DFT results

wurtzite HgTe in No. 186 by PET-OMAD-S (machine-learned potential) → atomic volume 35 A^3/atom [experiment: HgTe (F-43m): volume 33.50 Å³/atom (diffraction)]
CaMg2As2 in No. 164, at 4 GPa by PET-OMat-S (machine-learned potential) → atomic volume 22 A^3/atom [experiment: CaMg2As2 (P-3m1) at ambient pressure: volume 23.26 Å³/atom (diffraction)]
rock-salt LiCl in Fm-3m by SevenNet-0 (machine-learned potential) → atomic volume 17 A^3/atom [experiment: volume 17.00 Å³/atom (diffraction)]
Ti2VCN2 in No. 156 by r2SCAN+rVV10 → atomic volume 9 A^3/atom
delta-TiH2 in No. 225, -3% biaxial strain in the (001) plane by r2SCAN → ρ_0λ within the basal plane 16.28 10⁻¹⁶ Ω m², c-axis resistivity–mean free path product 19.04 10⁻¹⁶ Ω m², average in-plane stress (σ_xx + σ_yy)/2 (tensile > 0) -0.983 GPa
rock-salt BaSe in Fm-3m by GLLB-SC → theoretical energy gap 3.9 eV [experiment: band gap 3.7 eV]
Hg2Ge in No. 225 by PBEsol → ρ 11.03 g cm⁻³, mean distance to the closest neighbouring atom 2.851 Å, lattice parameter along the a axis 6.583 Å, average Hg-site bond length (4 nearest neighbors) 2.851 Å
anatase (TiO2), +2% biaxial strain in the (001) plane, other dimensions held by Buckingham (force field) → E_strain 13.79 meV atom⁻¹, average in-plane stress (σ_xx + σ_yy)/2 (tensile > 0) 9.149 GPa